How well do first-principles methods describe L12 PdCu3 (Pm-3m)?

Volume: calculated: PET-OMAD-S (machine-learned potential) 12.21 Å³/atom; MS2 12.2 Å³/atom; WC 12.34 Å³/atom; PBE0 12.79 Å³/atom; rSCAN 12.46 Å³/atom; r²SCAN 12.39 Å³/atom; HSE06 12.8 Å³/atom; PBE 12.87 Å³/atom; r2SCAN+rVV10 12.22 Å³/atom; r2SCANh 12.42 Å³/atom; B3LYP 13.47 Å³/atom; LDA 11.78 Å³/atom; rev-vdW-DF2 12.62 Å³/atom; PET-MAD-S 1.6 (machine-learned potential) 12.36 Å³/atom | lab: 12.56 Å³/atom (diffraction)
Lattice constant a: calculated: optB88-vdW 3.718 Å; PBEsol 3.656 Å; r2SCAN0 3.684 Å; LAK 3.769 Å; revPBE+D3 3.628 Å; HSE06 3.713 Å; r2SCANh 3.676 Å; PBE0 3.712 Å; vdW-DF2 3.85 Å; LDA 3.612 Å; revPBE 3.749 Å; PBE 3.72 Å; r2SCAN+D4 3.658 Å; r²SCAN 3.672 Å | lab: 3.7 Å (L1_2 (AuCu3 type), composition approximate)